Computed values

When BaCu2S2 in I4/mmm (+1% biaxial strain in the (001) plane) is calculated with PBEsol, the a-axis lattice constant is 3.878 Å, the lattice parameter c is 12.30 Å, the ρ is 5.897 g/cc, the mean nearest-neighbour (NN) spacing is 2.542 Å, the min. Cu–1NN distance is 2.369 Å and the maximum first-shell bond length around copper is 2.369 Å. In the lab, unstrained BaCu2S2 (I4/mmm) shows a = 3.91 Å.
When ε-hafnium dihydride in I4/mmm (+1.6% equibiaxial strain in (001), other strain components zero) is calculated with PBE, the density of states within about 0.2 eV of the Fermi energy is 0.162 states/eV per atom and the mean magnitude of the group velocity on the Fermi surface is 5.174 10⁵ m/s.
We ran rev-vdW-DF2 on TlBiS2 (thallium bismuth sulfide) in R-3m and found that its atomic volume is 27.7 Å³ per atom. In experiments on it, the volume is 26.59 Å³/atom (295 K, diffraction).
We ran PBEsol on Li3Sb (lithium antimonide) in Fm-3m (uniaxial [111] strain of -1.5%) and found that its longitudinal sound velocity vl (polycrystalline) is 4.589 km s⁻¹, its polycrystalline shear wave velocity is 2.862 km s⁻¹ and its θD from elastic constants is 366.3 K.
We ran PBEsol on HfZr3N4 in P-6m2 and found that its lowest optical phonon frequency at Γ (imaginary shown as negative) is 107.2 cm⁻¹, its ab-plane electron-phonon resistivity at room temperature is 27.56 micro-ohm cm, its phonon-limited electrical resistivity ρc at room temperature is 7.355 micro-ohm cm, its λe-ph is 0.353 and its conduction-electron mean free path at room temperature is 9.439 nm.
We ran r²SCAN on D022 TiAl3 in I4/mmm (at 1.5 GPa) and found that its density of states within about 0.2 eV of the Fermi energy is 0.400 states/eV per atom and its mean magnitude of the group velocity on the Fermi surface is 5.019 10⁵ m/s.
We ran PET-OMAD-S (machine-learned potential) on delafossite CuAlO2 in R-3m (at 8 GPa) and found that its compression modulus is 211 GPa. As measured, CuAlO2 (R-3m) has a bulk modulus of 200 GPa (high-pressure X-ray diffraction).
When anti-CdI2-type tantalum hemicarbide (external pressure of 3 GPa) is calculated with r²SCAN (remark: doubtful), the c-axis unscreened plasma energy is 4.113 eV.
When half-Heusler TiPtGe is calculated with HSE03, the theoretical bandgap energy is 1.49 eV.
We ran PBE on K2Te in Fm-3m and found that its heat of formation is -1.03 eV per atom.
When Ta2AsP in P-6m2 is calculated with WC, the theoretical bandgap energy is 0.00 eV.
We ran SevenNet-l3i5 (machine-learned potential) on WVN in R3m and found that its lowest optical phonon frequency at Γ (imaginary shown as negative) is 110.3 cm⁻¹.
We ran LDA on A15 V3Sb and found that its theoretical bandgap energy is 0.00 eV. When V3Sb (Pm-3n) is measured, the band gap is 0 eV (A15, a metal, no gap).
When GaBP2 in P3m1 is calculated with PBE, the hole effective mass mh* harmonically averaged over directions is 0.326 mₑ, the GH is 79.35 GPa, the Hill Young's modulus EH is 189.5 GPa, the single-crystal elastic constant C11 is 204.4 GPa and the single-crystal elastic constant C12 is 47.58 GPa.
When Co2ZrSi2 in I4/mmm (external pressure of 5 GPa) is calculated with PBEsol, the atomic volume is 12.8 Å³ per atom.
When B1 lead sulfide (external pressure of 1.5 GPa) is calculated with GW (G₀W₀@PBEsol), the theoretical bandgap energy is 0.67 eV. In experiments on PbS (galena, Fm-3m) at ambient pressure, the band gap is 0.4 eV.
We ran PBEsol on HfWC2 in P-3m1 (using the HfTaC2 cell parameters) and found that its mean nearest-neighbour (NN) spacing is 2.274 Å and its mean bond length between the W site and its 6 nearest neighbours is 2.242 Å.
We ran PBEsol on 3R-YCuO2 (remark: doubtful: it relaxed to a cell whose proportions differ from the given one's by over 8%) and found that its single-crystal elastic constant C44 is 13.71 GPa, its highest Gamma-point phonon wavenumber of the calculated cell is 678.3 cm⁻¹ and its Poisson's ratio (Voigt–Reuss–Hill average) is 0.375.
We ran PBE on Hf2CN in R-3m and found that its density of states within about 0.2 eV of the Fermi energy is 0.220 states/eV per atom and its mean magnitude of the group velocity on the Fermi surface is 9.198 10⁵ m/s.
We ran PET-OMAD-S (machine-learned potential) on GaAl2SbAs2 in I-4m2 (remark: doubtful) and found that its isotropic average of the lattice thermal conductivity tensor at room temperature is 26.96 W m-1 K-1, its 300 K lattice thermal conductivity (LTC) transverse to the c axis is 30.15 W m-1 K-1 and its mean κ_lat of the monoisotopic crystal at room temperature is 27.31 W m-1 K-1.
We ran PBE on GaAl2P2As in I-4m2 (remark: doubtful) and found that its electron effective mass is 0.36 mₑ.
When Al in Fm-3m (at 12 GPa) is calculated with PET-OMAD-S (machine-learned potential), the GH is 59.16 GPa, the Hill Young's modulus EH is 153.1 GPa, the single-crystal elastic constant C11 is 187.0 GPa, the single-crystal elastic constant C12 is 92.55 GPa, the single-crystal elastic constant C44 is 68.79 GPa and the Poisson's ratio (Voigt–Reuss–Hill average) is 0.294. When Al (Fm-3m) is measured, the C44 is 28.3 GPa (at room temperature, on a single crystal). When Al (Fm-3m) at ambient pressure is measured, the Young's modulus is 70.6 GPa, the C11 is 108.2 GPa (single crystal, 293 K, isothermal), the C12 is 62.6 GPa (single crystal, 293 K, ultrasonic) and the Poisson's ratio is 0.34 (pure, soft). When Al (fcc, Fm-3m) at ambient pressure is measured, the shear modulus is 26.1 GPa (polycrystal).
When InAlP2 in P3m1 is calculated with B3LYP, the theoretical bandgap energy is 2.75 eV. Experimentally, In0.5Al0.5P (zincblende random alloy, F-43m) has a smallest direct gap of 2.6 eV (film, low-temperature optical absorption).
We ran PBEsol on AlB2-type niobium diboride in P6/mmm (external pressure of 8 GPa) (remark: without LO-TO splitting) and found that its highest Γ-point phonon frequency is 848 cm⁻¹.
When AlAs (aluminum arsenide) (uniaxial [001] strain of -1.6%) is calculated with PET-OMAD-S (machine-learned potential), the atomic volume is 22.8 Å³ per atom. In experiments on unstrained AlAs (F-43m), the volume is 22.67 Å³/atom (diffraction).
We ran PBE on IrAg in P-6m2 and found that its atomic volume is 15.9 Å³ per atom.
When KCl (potassium chloride) is calculated with PBE (remark: without LO-TO splitting), the highest Γ-point phonon frequency is 129 cm⁻¹. As measured, it has a highest zone-centre phonon of 145.4 cm⁻¹.
We ran PBEsol on AgPt in P4/mmm and found that its polycrystalline shear wave velocity is 1.768 km s⁻¹ and its θD from elastic constants is 237.3 K.
When Cu2MoRu in P4/mmm is calculated with PBEsol, the heat of formation is 0.28 eV per atom.
We ran PBE on 4H-silver in P63/mmc ((0001) biaxial strain, ε = -4.5%) and found that its atomic volume is 16.8 Å³ per atom. Measurements on unstrained Ag (P63/mmc) find a volume of 18.04 Å³/atom (diffraction).
When NbTiCN in P3m1 is calculated with revPBE, the heat of formation is -0.75 eV per atom.
When NbTa in Pm-3m is calculated with revPBE, the heat of formation is 0.00 eV per atom.